DFT results

K<sub>2</sub>Sb<sub>2</sub>Th (P-3m1) was studied in HSE06 hybrid DFT, where its calculated band gap E<sub>g</sub> equals 1.23 eV.

cubic antiperovskite Ca<sub>3</sub>GeO was studied in DFT (PBEsol), where its mean atomic volume equals 20.4 Å³/atom. In the lab, Ca3GeO (Pm-3m) shows a volume of 21.14 Å³/atom (diffraction).

Within optB88-vdW, TiNb2Ru3 (P4/mmm) (remark: doubtful: it includes the strain energy of another functional's geometry) is found to have a formation energy per atom of -0.37 eV atom⁻¹.

ordered Ba<sub>0.5</sub>Ca<sub>0.5</sub>N<sub>2</sub> (C2) (-2% biaxial strain in the (001) plane) was studied in DFT (PBEsol), where its lowest zone-center optical phonon frequency (negative if imaginary) equals 123.8 cm-1.

AuBaZn<sub>3</sub> (I4mm) was studied in HSE06 hybrid DFT (remark: doubtful: it relaxed to a cell whose proportions differ from the given one's by over 8%), where its calculated band gap E<sub>g</sub> equals 0.00 eV.

CdPb<sub>4</sub>STe<sub>4</sub> (R-3m) (-0.8% biaxial strain in the (0001) plane) was studied in HSE06 hybrid DFT (remark: without LO-TO splitting), where its ω<sub>max</sub>(Γ) equals 193 cm-1.

Cu<sub>2</sub>GaZr (Fm-3m) was studied in PET-OMAD-S (machine-learned potential), where its bulk modulus equals 128 GPa.

FeMnRu<sub>4</sub>Ti<sub>2</sub> (I4/mmm) was studied in DFT (PBEsol), where its bulk modulus equals 235 GPa.

CSi<sub>2</sub>Sn (Fmm2) was studied in SG4, where its mean atomic volume equals 18.4 Å³/atom.

beta-CNb<sub>2</sub> was studied in AM05 (remark: without LO-TO splitting), where its ω<sub>max</sub>(Γ) equals 675 cm-1.

O<sub>5</sub>SeZn<sub>6</sub> (P31m) was studied in HSE06 hybrid DFT (remark: doubtful: it includes the strain energy of another functional's geometry), where its energy relative to the composition-weighted average of ZnO and ZnSe in their P63mc forms equals 69.44 meV atom⁻¹.

Within DFT (PBEsol), Nd2Ni2GeSi (P-6m2) (remark: doubtful) is found to have a unit cell dimension a of 4.036 angstrom, a c lattice constant of 8.040 angstrom and an average distance from the Nd site to its 12 nearest neighbors of 3.077 angstrom.

3R-Se<sub>2</sub>Ta was studied in HISS, where its average DOS within approximately ±0.2 eV of the Fermi level equals 0.629 states/eV per atom and its average v<sub>F</sub> equals 3.373 10⁵ m/s.

Ba<sub>3</sub>O<sub>4</sub>Pt (I4/mmm) was studied in AM05 (remark: doubtful), where its directional harmonic mean hole mass ⟨1/m<sub>h</sub>*⟩⁻¹ equals 2.570 m0.

AlGaSc<sub>6</sub>Si<sub>4</sub> (C2/m) (-0.8% biaxial strain in the (001) plane) was studied in DFT (PBEsol), where its mean atomic volume equals 18.0 Å³/atom.

Within LDA+U, delafossite PdCoO2 (R-3m) (+3.6% shear strain between [11-20] and [0001]) is found to have an average DOS within approximately ±0.2 eV of the Fermi level of 0.118 states/eV per atom, an energy difference ΔE with respect to the unstrained lattice of 2.692 meV atom⁻¹ and a shearing stress of 2.472 GPa.

Within AM05, L12 Al<sub>3</sub>Ta is found to have an average DOS within approximately ±0.2 eV of the Fermi level of 0.546 states/eV per atom and an average v<sub>F</sub> of 5.685 10⁵ m/s.

Within DFT (PBEsol), orthorhombic N<sub>2</sub>SiZn (Pna2<sub>1</sub>) (-1% biaxial strain in the (001) plane) (remark: without LO-TO splitting) is found to have an ω<sub>max</sub>(Γ) of 931 cm-1.

Within DD-RSH-CAM, 2H-AlCuO<sub>2</sub> (-2% biaxial strain in the (11-20) plane) is found to have a calculated band gap E<sub>g</sub> of 4.46 eV.

Within GAM, Al5AsSb4 (R3m) (at 6 GPa) is found to have a mean atomic volume of 26.6 Å³/atom.

Within HSE06 hybrid DFT, CaGa<sub>2</sub>O<sub>7</sub>P<sub>2</sub> (R32) (on the lattice of CaGa2As2O7) is found to have a lowest zone-center optical phonon frequency (negative if imaginary) of 45.21 cm-1.

Within r2SCAN meta-GGA, O<sub>8</sub>PSr<sub>3</sub>V (R3m) (at 2.5 GPa) is found to have a lowest zone-center optical phonon frequency (negative if imaginary) of -53.08 cm-1.

CuMg<sub>4</sub>Sc<sub>4</sub>Zn (Cmmm) was studied in SevenNet-l3i5 (machine-learned potential) (remark: doubtful: it relaxed to a cell whose proportions differ from the given one's by over 8%), where its mean atomic volume equals 21.6 Å³/atom.

Within rVV10, MoTe<sub>4</sub>V (P-6m2) (-4.5% uniaxial strain along [1-100]) is found to have a lowest zone-center optical phonon frequency (negative if imaginary) of 20.88 cm-1.

Within DFT-LDA, MoPdTi<sub>2</sub> (Fm-3m) is found to have a mean atomic volume of 14.6 Å³/atom.

ordered Ga<sub>0.8</sub>Al<sub>0.2</sub>Sb (I-4m2) was studied in DFT (PBEsol), where its mean atomic volume equals 28.7 Å³/atom.

Within SevenNet-0 (machine-learned potential), RbKLaYO4 (P2/m) is found to have a polycrystalline transverse sound velocity of 2.747 km s⁻¹ and an elastic-constant Debye temperature T<sub>D</sub> of 346.3 K.

AuBrCl (P2<sub>1</sub>/m) was studied in vdW-DF-cx, where its formation energy per atom equals -0.27 eV atom⁻¹.

CuSSb (Pmn2<sub>1</sub>) was studied in r2SCAN meta-GGA, where its ρ<sub>calc</sub> equals 6.123 g cm⁻³, its nearest-neighbor distance averaged over all atoms equals 2.431 angstrom, its unit cell dimension a equals 3.659 angstrom, its lattice parameter b equals 5.198 angstrom, its c lattice constant equals 6.199 angstrom and its average distance from the Cu site to its 6 nearest neighbors equals 2.561 angstrom.

CsPbCO3F (P-6m2) was studied in SevenNet-l3i5 (machine-learned potential), where its formation energy per atom equals -1.84 eV atom⁻¹.

Ag<sub>2</sub>CaS<sub>2</sub> (P-3m1) was studied in DFT (PBEsol), where its electron effective mass equals 0.15 m0.

GaGeK (P6<sub>3</sub>/mmc) was studied in PET-MAD-S 1.6+D3(BJ) (machine-learned potential), where its bulk modulus equals 34 GPa.